Within r2SCAN, SnWO5 [I4mm] is found to have a theoretical VBM–CBM gap of 2.50 eV.
A nanosheet of molybdenum sulfide MoS$_2$ was studied in PBEsol, where its theoretical VBM–CBM gap equals 1.81 eV.
Within rev-vdW-DF2, Ba2ScNbO6 [Pmm2] (+2.4% biaxial strain in the (010) plane) is found to have a theoretical VBM–CBM gap of 1.51 eV.
Within PBE, InGaPAs [Cm] is found to have a theoretical VBM–CBM gap of 0.17 eV.
Within vdW-DF2, the calcium zirconium oxide CaZrO$_3$ [Cm] is found to have a theoretical VBM–CBM gap of 2.98 eV.
Al3PAs2 [P3m1] (+1% biaxial strain in the (0001) plane) was studied in PBE0, where its theoretical VBM–CBM gap equals 2.85 eV.
In the lab, In0.5Ga0.5N (alloy, wurtzite, P63mc) shows a band gap of 1.75 eV (film, 295 K, optical absorption). Within r2SCAN, ordered In$_{0.5}$Ga$_{0.5}$N [Pmn2$_1$] is found to have a theoretical VBM–CBM gap of 0.97 eV.
Within PBE, TiSiO$_4$ [Cmmm] ((010) biaxial strain, ε = +1%) is found to have a theoretical VBM–CBM gap of 1.11 eV.
Within PBEsol, WTiS$_3$Se [P3m1] (P = 6 GPa) is found to have a theoretical VBM–CBM gap of 0.00 eV.
Rb2PbO3 [Cmcm] (+1.6% uniaxial strain along [100]) was studied in LAK, where its theoretical VBM–CBM gap equals 1.78 eV.
Experimentally, KI (rocksalt, Fm-3m) at ambient pressure has a band gap of 6.3 eV (80 K, direct, Γ15(3/2)-Γ1 interband threshold, optical absorption). the potassium iodide KI [P6$_3$/mmc] (P = 1 GPa) was studied in r2SCAN, where its theoretical VBM–CBM gap equals 4.56 eV.
Within HSE06@PBE, ZnSiS3 [R3c] is found to have a theoretical VBM–CBM gap of 1.15 eV.
ordered Ga$_{0.625}$Al$_{0.375}$N [Cm] (Cm ordered phase, 50% dissimilar pairs) was studied in HSE06@PBE, where its theoretical VBM–CBM gap equals 3.99 eV.
Within r²SCANh, ZnCr2O4 [Fd-3m] (-2.4% biaxial strain in the (001) plane) (remark: not the ground state) is found to have a theoretical VBM–CBM gap of 3.42 eV.
Within LDA, the indium gallium phosphide InGa$_2$P$_3$ [Imm2] (P = 2 GPa) is found to have a theoretical VBM–CBM gap of 1.31 eV.
In experiments on BaTiO3 (P4mm), the band gap is 3.2 eV (undoped). tetragonal BaTiO3 [P4mm] (+1.5% biaxial strain in the (001) plane, other dimensions held) was studied in PBEsol, where its theoretical VBM–CBM gap equals 1.72 eV.